BaAs2O6 [C2/c] by SCAN -> calculated band gap 3.7 eV
GaAgP2Se6 [P-31c], biaxial ε∥ = +0.5%, (0001) plane by rev-vdW-DF2 -> calculated band gap 0.3 eV [experiment: unstrained GaAgP2Se6 (β, trigonal): band gap = 1.91 eV]
Pb2Mg2P3As [C2] by HSE -> calculated band gap 0.9 eV
Al2TiN3 [Cmmm] by r2SCAN-L -> calculated band gap 0.0 eV
C4Cl4S3 [P-1], P = 4.5 GPa by optB86b-vdW -> calculated band gap 1.4 eV
Ru2CoNiAl4 intermetallic [P4mm], lattice fixed to that of Ru2PtNiAl4 by TM -> calculated band gap 0.0 eV
PbHg2ZnSe4 (lead mercury zinc selenide) [R3m], lattice fixed to that of PbHg2ZnS4 by GGA-PBEsol -> calculated band gap 0.4 eV
Ba3BiAs4 (barium bismuth arsenide) [Immm], +0.75% [001] uniaxial strain by HSE -> calculated band gap 0.0 eV
TlCoCl3 [P63/mmc], spins 90° spiral by GGA-PBEsol -> calculated band gap 0.0 eV
Sc3Ga intermetallic [Immm] by HSE -> calculated band gap 0.0 eV
W2S3Se [Cm] by GW (G₀W₀@PBEsol) -> calculated band gap 1.4 eV
Li8ZrSnO8 (lithium zirconium tin oxide) [Amm2] by GW (G₀W₀@HSE06) -> calculated band gap 6.3 eV
In3GaGe4O14 [R-3m] by MS-PBEl -> calculated band gap 1.7 eV
MgPb2SeTe2 [I4/mmm] by HISS -> calculated band gap 1.3 eV
PtTe2 (platinum telluride) [P63mc] by HSE06+D3(BJ) -> calculated band gap 0.0 eV [experiment: PtTe2 (layered 1T, P-3m1): band gap = 0.5 eV (monolayer, scanning tunneling spectroscopy)]
Pt2Si3 (platinum silicide) [P63/mmc] by PBEsol+SOC -> calculated band gap 0.0 eV
HgCuAgGeTe4 [I-4], -0.8% [110] uniaxial strain by HSE -> calculated band gap 0.2 eV
La2O3 (lanthanum oxide) [Pnma], biaxial ε∥ = +1%, (100) plane by HSE -> calculated band gap 3.9 eV [experiment: unstrained La2O3 (P-3m1): band gap = 6.0 eV]
C10H6Cl2N2O4 [P-1] by rVV10 -> calculated band gap 1.3 eV
MgGe2 (magnesium germanide) [R-3m] by WC -> calculated band gap 0.0 eV
delafossite GaAgO2 [R-3m] by DD-r2SCANH -> calculated band gap 2.3 eV [experiment: band gap = 2.38 eV (α, delafossite)]
In2Ni3Se2 shandite, biaxial ε∥ = -1%, (0001) plane by GGA-PBEsol -> calculated band gap 0.0 eV
Ru3Ga2B2 (ruthenium gallium boride) [Cmmm], +2.4% [001] uniaxial strain by r2SCAN+SOC -> calculated band gap 0.0 eV
AuSnBi [C2] by HSE -> calculated band gap 0.0 eV